Formula, Symmetry, System, Method, Result, experiment
tetragonal PbZrO₃, P4mm, -, r2SCAN, electron effective mass 0.33 m_e, -
CuCo4AlSe8, F-43m, -, LDA, calculated energy gap 0.21 eV, -
monoclinic SnZnO₂, Pm, under an applied pressure of 12 GPa, r2SCAN+D3(BJ), volume 12.7 Å³/atom, -
rock-salt NaH, -, -, PBE+SOC, volume 14.2 Å³/atom, volume 14.53 Å³/atom (diffraction)